## Hg2ZnTe3 in C2, Au substituting for Hg, 1 in 8
PBE results
substitution energy: 0.5 eV

## Zr3C2N in P6322, (10-10) facet, 14.6-Å-thick slab
PBEsol results
density of states within about 0.2 eV of the Fermi level: 0.415 states/eV per atom

## TaNb3Mo2 in P-3m1, (11-20) surface, 6.8 Å film
SevenNet-0 (machine-learned potential) results
surface energy: 2.6 J/m2

## IrCuAl4 in I422, cadmium replacing aluminum, substituted fraction x = 1/16
LAK results
density of states within about 0.4 eV of the Fermi level: 0.365 states/eV per atom

## Fe, (001) film, about 13 Å thick
WC results
net moment: 2.4 μB/atom

## ZnHgSTe in P3m1, (11-20) surface, 4.3 Å film
HSE06+D3(BJ) results
electron affinity: 3.4 eV

## ordered PdGe0.5Si0.5 in Pmn21
r2SCAN results
remark: doubtful: it includes the strain energy of another functional's geometry
energy of formation: -0.5 eV/atom

## PtS in P42/mmc, (101) surface, 12.1 Å film
LAK results
remark: doubtful: it includes the strain energy of another functional's geometry
surface energy: 0.9 J/m2

## CaSn3Se4 in Pm-3m
vdW-DF-C09 results
shear modulus (Hill average): 30.23 GPa
Young's modulus (Hill average): 76.58 GPa
elastic constant C11: 137.3 GPa
elastic constant C12: 13.36 GPa
elastic constant C44: 17.85 GPa

## In3Al2N2As3 in Cm
MACE-MPA-0 (machine-learned potential) results
shear modulus (Hill average): 26.96 GPa
Young's modulus (Hill average): 72.50 GPa

## ScVTe10 in Amm2, sheet, layer count 2
PBE+D3(BJ) results
remark: doubtful
density of states within about 0.2 eV of the Fermi level: 0.386 states/eV per atom
spin polarisation near the Fermi level: 32.44 %

## SrNi2As2, (101) film, about 8 Å thick (on the ordered crystal's own axes), with Sb for the outermost As
PBEsol results
work function: 4.5 eV

## KTlF3 in Fm-3m
PBE results
volume: 22 Å³/atom

## 1T-HfSe2 in P-3m1, sheet, layer count 2
PBE0@PBE results
theoretical smallest direct gap: 3.034 eV
expt.: bulk HfSe2 (1T, P-3m1): smallest direct gap 2.02 eV (reflectivity)

## ZrSn2S6, antimony replacing tin in a sheet, substituted fraction x = 1/6
PBEsol results
work function: 6.1 eV

## BaSrNiWO6 in F-43m
PBEsol results
remark: doubtful: the cell and its end members may not have kept one structure
energy of mixing from Ba2NiWO6 and Sr2NiWO6 in the Fm-3m structure: 5.512 meV/atom

## Ni2B in I4/mcm, (101) facet, 4.8-Å-thick slab
PBEsol results
work function: 5.1 eV

## Ga5BAs6 in Pmm2, neutral gallium vacancy (site 1 of 3), 24 atoms per supercell, pure elements as reference
PBE+D3(BJ) results
remark: doubtful: it includes the strain energy of another functional's geometry
defect formation energy: 2.8 eV

## δ-GaSe in P63mc, sheet, 1L
r2SCAN+D3(BJ) results
remark: doubtful: it includes the strain energy of another functional's geometry
energy of formation: -0.6 eV/atom

## RuCoNi2Si8 in Cmmm, copper replacing nickel, substituted fraction x = 1/4
PBE results
density of states within about 0.4 eV of the Fermi level: 0.248 states/eV per atom

## Li4NH, (001) film, about 10 Å thick, with Na for the outermost Li
PBEsol results
work function: 2.4 eV

## ScCu3In2O6 in C2/m, (010) facet, 9.8-Å-thick slab
PBE+U results
remark: doubtful: it includes the strain energy of another functional's geometry
surface energy: 1.0 J/m2

## In in I-43m, lead substitutional (site 1 of 4), substituted fraction x = 1/29
SevenNet-l3i5 (machine-learned potential) results
substitution energy: 0.1 eV

## ordered Al0.25Ga0.75P in P-43m
PET-MAD-S 1.6 (machine-learned potential) results
volume: 20 Å³/atom